Computed values

HSEsol run on 1T-HfTe2 [P-3m1] finished: atomic volume = 30.1 Å^3/atom
r²SCAN run on Cs₂CuNbSe₄ [Fddd] finished: atomic volume = 34.4 Å^3/atom; vs measured: volume = 33.39 Å³/atom (293 K, diffraction)